Computed values

formula & symmetry & system & expt. & functional & remark & result \\
\hline
YFeO3 & R-3c & - & YFeO3 (perovskite, Pnma): density = 5.667 g/cm³ (from unit-cell volume) & LDA & - & density 6.531 g/cm³; mean distance to the nearest neighbour 1.948 Å; lattice constant a 5.296 Å; lattice constant c 12.10 Å; mean distance from the Fe site to its 6 nearest neighbours 1.888 Å \\
ordered PbS0.5Se0.5 & R-3m & +3% biaxial strain in the (0001) plane & - & GGA-PBE & - & lowest optical phonon at the zone centre (negative if imaginary) -38.17 cm⁻¹ \\
TlNiPO4 & C2/c & - & - & PBE+U & - & lattice constant a 6.328 Å; lattice constant b 7.484 Å; lattice constant c 18.01 Å; β of the conventional cell 93.90 ° \\
ordered Hf0.5Ti0.5NbN2 & Pmm2 & - & - & PET-MAD-S 1.6 (machine-learned potential) & - & shear modulus (Hill average) 185.0 GPa; Young's modulus (Hill average) 439.8 GPa; Poisson's ratio (Hill average) 0.189; longitudinal speed of sound in a polycrystal 7.248 km/s; transverse speed of sound in a polycrystal 4.490 km/s; elastic Debye temperature 671.2 K \\
lead metastannate (PbSnO3) & Pm-3m & at 20 GPa & PbSnO3 (Fd-3m) at ambient pressure: band gap = 2.8 eV (powder, UV-vis diffuse reflectance) & r²SCAN & - & calculated smallest direct gap 3.518 eV \\
ZrTaSi4 & F222 & - & - & GGA-PBE & - & calculated band gap 0.0 eV \\
PbSiGe & Cm & - & - & SevenNet-0 (machine-learned potential) & doubtful: it relaxed to a cell whose proportions differ from the given one's by over 8%; without LO-TO splitting & highest zone-center phonon 364 cm-1 \\
NbMoS3Se & P3m1 & at 6 GPa & - & GFN1-xTB (tight binding) & - & volume 16 Å³/atom \\